Q: What does MACE-MPA-0 (machine-learned potential) give for Ni (nickel)?
A: The V/N is 10.9 Å^3/atom.
Measurements on it find a volume of 10.94 Å³/atom (diffraction).

Q: What does LDA give for monoclinic GeSiN<sub>2</sub>O (Cm) (-1% uniaxial strain along [100])?
A: The CBM effective mass is 0.60 m₀.

Q: What does PET-OMat-S (machine-learned potential) give for rhombohedral CdZnO<sub>2</sub> (R3m) (+2.25% shear strain between [11-20] and [0001])?
A: The strain energy is 0.550 meV per atom and the τ<sub>shear</sub> is 0.518 GPa.

Q: What does r²SCAN give for cadmium germanium phosphide chalcopyrite?
A: The V/N is 22.5 Å^3/atom.
Experiment gives it a volume of 22.15 Å³/atom (diffraction).

Q: What does PBEsol give for rhombohedral Y<sub>2</sub>Ni<sub>3</sub>AsCl (R3m)?
A: The V/N is 17.0 Å^3/atom.

Q: What does HSE06 give for tetragonal RbZn<sub>4</sub>As<sub>3</sub> (P4/mmm) (+1.6% uniaxial strain along [110], other dimensions held)?
A: The calculated bandgap energy is 0.59 eV.
When unstrained RbZn4As3 (P4/mmm) is measured, the band gap is 0.58 eV (polycrystal, Arrhenius fit of intrinsic resistivity above 595 K).

Task: estimate the PBE result for hexagonal Mn<sub>6</sub>InSb (P-6m2) (spins alternating (0001) planes).
Answer: total magnetic moment per atom 0.02 Bohr magnetons per atom

Task: estimate the rev-vdW-DF2 result for 1T-hafnium diselenide (P-3m1).
Answer: wavenumber of the lowest-lying optical phonon at the Brillouin zone centre (negative if imaginary) 94.73 cm^-1

Q: What does PBE+D3(BJ) give for rhombohedral BeGeS<sub>3</sub> (R3m) (-2.4% biaxial strain in the (0001) plane)?
A: The lattice parameter along the a axis is 3.340 Å, the lattice parameter c is 27.71 Å, the ρ is 3.308 g/cm3, the average distance from each atom to its closest neighbor is 2.205 Å, the shortest S–neighbor distance in the first coordination shell is 1.929 Å and the longest center-to-vertex distance in the S coordination polyhedron is 2.391 Å.

Q: What does PBEsol0 give for K2Te (Fm-3m)?
A: The calculated smallest direct gap is 3.832 eV.

Q: What does PBE give for β-lithium phosphate (Pmn2<sub>1</sub>) (-1.5% biaxial strain in the (100) plane)?
A: The static relative permittivity is 5.6.

Task: estimate the r²SCAN result for monoclinic TaVO<sub>5</sub> (P2<sub>1</sub>/m) (at 6 GPa).
Answer: V/N 12.5 Å^3/atom
Measurements on TaVO5 (Pnma) at ambient pressure find a volume of 16.19 Å³/atom (diffraction).

Task: estimate the HSE06@PBE result for monoclinic Pb<sub>2</sub>P<sub>2</sub>O<sub>7</sub> (lead pyrophosphate) (P2<sub>1</sub>/c) (+1.5% biaxial strain in the (001) plane).
Answer: calculated smallest direct gap 5.251 eV

Q: What does PBE give for hexagonal Na<sub>6</sub>CrP<sub>4</sub> (P6<sub>3</sub>mc)?
A: The V/N is 22.7 Å^3/atom.

Q: What does HSE06@PBE give for orthorhombic WMoO<sub>6</sub> (Imma) (at 3 GPa)?
A: The calculated smallest direct gap is 1.815 eV.

Q: What does MACE-MPA-0 (machine-learned potential) give for rhombohedral Mg<sub>2</sub>ZrGeO<sub>6</sub> (R3)?
A: The B<sub>0</sub> is 147 GPa.

Task: estimate the MACE-MPA-0 (machine-learned potential) result for LiNbO3-type magnesium metasilicate.
Answer: elastic constant C<sub>44</sub> 120.3 GPa, Poisson's ratio from the Hill-averaged bulk and shear moduli 0.243, polycrystalline longitudinal elastic wave velocity v<sub>l</sub> 10.12 km/s, polycrystalline shear wave velocity 5.893 km/s and Debye temperature derived from elastic moduli 948.1 K
Experimentally, MgSiO3 (Pbca) has a Poisson's ratio of 0.215 (295 K, Voigt-Reuss-Hill average of measured elastic constants). Experimentally, MgSiO3 (enstatite, Pbca) has a Debye temperature of 734 K (298 K, from elastic constants). Experimentally, MgSiO3 (perovskite, Pnma) has a longitudinal speed of sound of 10.88 km/s (298 K) and a transverse speed of sound of 6.53 km/s (298 K).

Task: estimate the PBEsol result for rhombohedral WTiC (R3m).
Answer: ΔH<sub>f</sub> -0.42 eV/atom

Task: estimate the RPBE result for anatase-type ZrO2 (I41/amd).
Answer: calculated smallest direct gap 4.249 eV
Experimentally, ZrO2 (monoclinic, P21/c) has a smallest direct gap of 5.3 eV (electron energy loss spectroscopy).

Task: estimate the PBE+SOC result for NbTaSi2 (Pmmm) (on the lattice of VTaSi2).
Answer: mean density of states in a window of roughly ±0.2 eV centred on E<sub>F</sub> 0.442 states/eV per atom and ⟨v<sub>F</sub>⟩ 7.321 10⁵ m/s

Q: What does optB88-vdW give for rhombohedral RbLaF<sub>4</sub> (R-3m) (+1.6% biaxial strain in the (0001) plane, other dimensions held) (remark: doubtful)?
A: The hole effective mass (harmonic mean over directions) is 5.438 m₀.

Task: estimate the PBEsol result for monoclinic Pd<sub>2</sub>Ni<sub>2</sub>SiGe<sub>3</sub> (Pm) (+1.5% biaxial strain in the (001) plane).
Answer: lattice parameter along the a axis 5.566 Å, b-axis lattice constant 3.538 Å, lattice parameter c 5.850 Å, ρ 8.306 g/cm3, average distance from each atom to its closest neighbor 2.389 Å and shortest Ge–neighbor distance in the first coordination shell 2.396 Å

Q: What does PBEsol give for hcp platinum?
A: The mean density of states in a window of roughly ±0.2 eV centred on E<sub>F</sub> is 1.888 states/eV per atom, the ⟨v<sub>F</sub>⟩ is 3.752 10⁵ m/s, the elastic constant C<sub>11</sub> is 326.2 GPa, the elastic constant C<sub>12</sub> is 356.3 GPa, the elastic constant C<sub>13</sub> is 194.6 GPa and the elastic constant C<sub>33</sub> is 382.5 GPa.

Q: What does PBE give for tetragonal Pb<sub>2</sub>ZrSnO<sub>6</sub> (P4/mmm)?
A: The V/N is 14.4 Å^3/atom.